According to r²SCAN, orthorhombic Sc3MgPt2 [No. 26] has a volume of 20.0 Å³/atom. According to r²SCAN, monoclinic RbBa2ReO6 [No. 14] has a volume of 17.2 Å³/atom. At the r²SCAN level, orthorhombic Na3Eu2(BO3)3 [No. 38] shows a volume of 11.6 Å³/atom. Experimentally, PbMn(SO4)2 (P43212) has a volume of 13.06 Å³/atom (diffraction). At the r²SCAN+U level, PbMn(SO4)2 [P43212] shows a volume of 13.2 Å³/atom.